{"formula": "KAlF4 (100) surface", "sg": "I-4m2", "case": "14.6 Å film", "xc": "DFT (PBE)", "average nearest-neighbor distance [Å]": 1.885, "slab thickness between the outermost nuclei [Å]": 13.90}
{"formula": "AlAs (110) surface", "case": "12.0 Å film", "xc": "revPBE+D3(BJ)", "specific surface energy [J/m^2]": 1.13}
{"formula": "ordered In0.5Ga0.5P", "sg": "Pmn2_1", "xc": "DFT (PBEsol)", "calculated widest gap in the density of states around EF [eV]": 0.975, "calculated electronic gap between occupied and empty levels [eV]": 0.975, "experimental value": "In0.5Ga0.5P (phase not stated): band gap 1.83 eV (p-type layer in tandem cell)"}
{"formula": "orthorhombic CrVO4", "sg": "Cmcm", "xc": "PBE0", "remark": "doubtful", "calculated widest gap in the density of states around EF [eV]": 3.876, "experimental value": "band gap 2.62 eV (orthorhombic CrVO4-type (phase III), powder, 300 K, optical absorption)"}
{"formula": "Al2NP (11-20) surface", "sg": "R3m", "case": "3.4 Å film", "xc": "DFT (PBEsol)", "E_vac − E_CBM [eV]": 3.26}
{"formula": "Si", "xc": "DFT (PBEsol)", "average volume per atom [Å^3/atom]": 20.3, "experimental value": "volume 20.02 Å³/atom (298 K, diffraction)"}
{"formula": "HInO2", "sg": "Pmn21", "case": "(110) surface, 13.6 Å film", "xc": "DFT (PBE)", "ionization potential [eV]": 6.56}
{"formula": "MgZn3Sn2Si2O12", "sg": "R3", "xc": "DFT (PBEsol)", "calculated density [g/cc]": 5.759, "average nearest-neighbor distance [Å]": 1.878, "unit cell dimension a [Å]": 5.074, "c-axis length [Å]": 27.39, "average distance between Zn and its 3 nearest neighbours [Å]": 1.996, "average distance between Mg and its 3 nearest neighbours [Å]": 2.057}
{"formula": "ordered Cs0.5Li0.5Br", "sg": "P4/nmm", "xc": "DFT (PBE)", "E_form [eV per atom]": -1.76}
{"formula": "Co2Pd", "sg": "P-3m1", "xc": "r2SCAN meta-GGA", "electronic DOS in a window of about ±0.4 eV centered on the Fermi energy [states/eV per atom]": 0.894, "spin polarization near the Fermi level [%]": -68.66, "maximum local spin moment [μB]": 2.092}
{"formula": "In3Ga2P3SbAs", "sg": "Pm", "xc": "DFT (PBE)", "average volume per atom [Å^3/atom]": 26.6}
{"formula": "TiZnTe4 (100) surface", "sg": "P2/m", "case": "17.7 Å film", "xc": "r2SCAN+SOC", "remark": "doubtful: it includes the strain energy of another functional's geometry", "specific surface energy [J/m^2]": 0.01}
{"formula": "ordered PtGe0.5Si0.5", "sg": "Pmn2_1", "xc": "SevenNet-0 (machine-learned potential)", "arithmetic mean of the Voigt and Reuss shear moduli [GPa]": 17.90, "VRH-averaged elastic modulus E [GPa]": 51.44}
{"formula": "Zn2SeTe", "sg": "P3m1", "xc": "SevenNet-0 (machine-learned potential)", "average volume per atom [Å^3/atom]": 26.6}
{"formula": "rock-salt ZrN", "sg": "Fm-3m", "case": "H substituting for N, 1 in 16", "xc": "DFT (PBEsol)", "electronic DOS in a window of about ±0.4 eV centered on the Fermi energy [states/eV per atom]": 0.325}
{"formula": "GaInO3", "sg": "R32", "xc": "MACE-MPA-0 (machine-learned potential)", "E_form [eV per atom]": -1.82}
{"formula": "Sr3Ca4", "sg": "Cm", "xc": "DFT (PBEsol)", "electronic DOS in a window of about ±0.4 eV centered on the Fermi energy [states/eV per atom]": 1.190}
{"formula": "Na5Cl3I2", "sg": "C2/m", "case": "(100) surface, 18.4 Å film", "xc": "PW91", "calculated E_gap [eV]": 3.70}
{"formula": "CdZnSSe", "sg": "P3m1", "case": "In substituting for Zn (site 3 of 3), 1 in 9", "xc": "DFT (PBE)", "remark": "doubtful: the moment doesn't fit the electron count, so bands are partly filled on this k-mesh", "net magnetic moment of the simulation cell (spin only) [μB]": 0.778, "maximum local spin moment [μB]": 0.161}
{"formula": "InGaSSe", "sg": "R3m", "xc": "PET-OMAD-S+D3(BJ) (machine-learned potential)", "E_form [eV per atom]": -0.54}
{"formula": "trigonal Te", "case": "substitutional P, 1 in 27", "xc": "DFT-LDA", "calculated electronic gap between occupied and empty levels [eV]": 0.000}
{"formula": "HfZr", "sg": "P-3m1", "xc": "PW91", "electronic DOS in a window of about ±0.4 eV centered on the Fermi energy [states/eV per atom]": 0.923}
{"formula": "ordered Hf0.5Zr0.5O2", "sg": "P-42_1m", "case": "neutral vacancy on the Hf sublattice, 24-atom cell, from the pure elements", "xc": "DFT (PBE)", "remark": "doubtful: it includes the strain energy of another functional's geometry", "formation enthalpy [eV]": 17.66}
{"formula": "Mo", "case": "substitutional Ru, 1 in 32", "xc": "DFT (PBE)", "unit cell dimension a [Å]": 3.158, "average nearest-neighbor distance at the 8-coordinate dopant site [Å]": 2.756, "volume change per atom [%]": -0.362}
{"formula": "loellingite FeAs2", "xc": "DFT-LDA", "calculated smallest direct gap [eV]": 0.424}
{"formula": "Cu2TlSe2", "sg": "I4/mmm", "xc": "DFT (PBE)", "remark": "doubtful: it includes the strain energy of another functional's geometry", "E_form [eV per atom]": -0.17, "experimental value": "formation enthalpy -0.2459 eV/atom (298 K, EMF of cells with a Cu+ solid electrolyte)"}
{"formula": "RuIr (11-20) surface", "sg": "R-3m", "case": "6.7 Å film", "xc": "DFT (PBEsol)", "work function Φ [eV]": 4.57}
{"formula": "alpha-Ga (010) surface", "case": "11.5 Å film", "xc": "DFT (PBE)", "calculated E_gap [eV]": 0.00, "experimental value": "bulk Ga (Cmce): band gap 0 eV (a metal, no gap)"}
{"formula": "TlCuZrN2", "sg": "P-4m2", "case": "neutral vacancy on the Cu sublattice, 40-atom cell", "xc": "DFT (PBEsol)", "mean outward relaxation of the nearest neighbours around the defect [Å]": 0.097, "greatest distance moved by any host atom [Å]": 0.210}
{"formula": "MgO", "xc": "LAK", "calculated smallest direct gap [eV]": 5.553, "experimental value": "band gap 7.8 eV (direct)"}
{"formula": "ordered Hf0.25Ti0.75O2", "sg": "C222", "case": "N atom occupying an O lattice site (site 2 of 3), 1 in 24", "xc": "DFT (PBEsol)", "remark": "doubtful", "net magnetic moment of the simulation cell (spin only) [μB]": 1}
{"formula": "BiSbSe3 (100) surface", "sg": "Pnma", "case": "11.6 Å film", "xc": "PBEsol+D3(BJ)", "ionization potential [eV]": 5.21}